tetragonal CaAl2S4 (P-42m) was studied in mTASK, where its theoretical lowest direct bandgap equals 5.022 eV. Measurements on CaAl2S4 (Fddd) find a band gap of 4.63 eV (single crystal, 300 K, optical energy gap). Within SG4, tetragonal MgAg2SiTe4 (I-42m) ((100) biaxial strain, ε = -2%) is found to have a theoretical lowest direct bandgap of 0.534 eV.